First-principles data

Crystal, Symmetry, Case, Theory, Remark, Result, observed
AuAg₃Sn₄, No. 10, keeping the AuCu₃Sn₄ lattice, RPBE, -, DOS near EF (about ±0.2 eV) 0.323 states/eV per atom, -
lead zirconium oxide (PbZrO₃), No. 38, -1% biaxial strain parallel to (001), DFT-LDA, -, atomic volume 13.9 A^3/atom, unstrained PbZrO3 (Amm2): volume = 14.36 Å³/atom (diffraction)
Heusler MnNi2Ge, Fm-3m, -1.5% uniaxial strain along [001], optB88-vdW, -, total magnetic moment per atom 0.92 μB per atom, -
GeSiCSn, No. 156, -, PET-MAD-S 1.6 (machine-learned potential), -, E_f 0.37 eV per atom, -
SnPb₃Se₂Te₂, No. 12, -, r2SCAN meta-GGA, -, crystal density 7.611 g cm⁻³; avg. NN distance rNN 3.109 Å; unit-cell parameter a 14.84 Å; b lattice parameter 4.466 Å; cell length c 7.706 Å; angle between the a and c axes of the conventional cell 99.86 degrees, -
Tl₂Mn₃BiO₈, No. 166, -, PBE+U, -, atomic volume 14.4 A^3/atom, -
CaNi2O3, Immm, -, PBE+U, -, largest single-site spin moment (m_max) 1.760 Bohr magnetons, -
KBaI₃, No. 62, -, GGA-PBE, -, electron band mass 0.33 m₀, -
Hf3Zr2N5, I4/mmm, -, GGA-PBEsol, -, atomic volume 11.5 A^3/atom, -
YZn, Pm-3m, on the lattice of YCu, GGA-PBEsol, -, bulk modulus B 89 GPa, "unstrained YZn (Pm-3m): bulk modulus = 64.2 GPa (single crystal, from single-crystal elastic constants)"
Ta₃NbC₄, No. 65, -, MACE-MPA-0 (machine-learned potential), -, lowest zone-center optical phonon frequency (negative if imaginary) 84.41 cm^-1, -
NiAuCuAl, F-43m, -, GGA-PBE, -, DOS near EF (about ±0.2 eV) 0.436 states/eV per atom; average Fermi velocity 7.899 10⁵ m/s, -
Ta4TeSe7, P3m1, -, GGA-PBEsol, -, DOS near EF (about ±0.4 eV) 0.663 states/eV per atom, -
PbFCl-type BaFBr, -, -, PBE+D3(BJ), -, atomic volume 26.0 A^3/atom, volume = 25.20 Å³/atom (diffraction)
HfNbO₄, No. 7, -, PET-OMat-S (machine-learned potential), -, Voigt–Reuss–Hill shear modulus 87.91 GPa; aggregate Young's modulus Y (VRH) 230.3 GPa; ν (Hill average) 0.310; longitudinal sound velocity vl (polycrystalline) 6.296 km/s; shear sound speed (polycrystalline) 3.305 km/s; elastic-constant Debye temperature TD 487.1 K, -
ScCu2AlO4, P-3m1, -, GGA-PBE, -, bulk modulus B 146 GPa, -
GeSiO₄, No. 65, +2.25% [001]/[100] shear strain, GGA-PBE, -, lowest zone-center optical phonon frequency (negative if imaginary) 178.4 cm^-1, -
MgHgSe₂, No. 6, -0.5% biaxial strain parallel to (001), PET-OMat-S+D3(BJ) (machine-learned potential), -, atomic volume 27.5 A^3/atom, -
K3BaSe2Cl, P4/mmm, -, PET-OMat-S (machine-learned potential), -, elastic tensor component C44 2.09 GPa; ν (Hill average) 0.335; longitudinal sound velocity vl (polycrystalline) 3.229 km/s; shear sound speed (polycrystalline) 1.608 km/s; elastic-constant Debye temperature TD 156.7 K, -
FeRhPdAl, No. 47, -, DFT-LDA, not the ground state, total magnetic moment per atom 0.84 μB per atom, -
KLaTiNbO₆, No. 216, pressure: 2.5 GPa, GGA-PBEsol, -, atomic volume 12.1 A^3/atom, -
SiSn, No. 51, -1.5% biaxial strain parallel to (001), GGA-PBE, -, E_strained − E_unstrained 3.778 meV atom⁻¹; half-trace of the in-plane stress tensor (compression negative) -1.434 GPa, -
Pb₂SSe, No. 166, -, GGA-PBEsol, -, unit-cell parameter a 4.246 Å; cell length c 20.79 Å; crystal density 8.063 g cm⁻³; avg. NN distance rNN 2.983 Å; shortest S nearest-neighbour distance 2.963 Å; maximum first-shell bond length around sulfur 2.963 Å, -
O1-NiO2, P-3m1, "+1% biaxial strain in the (0001) plane, other dimensions held", PBE0, -, calculated bandgap energy 2.88 eV, -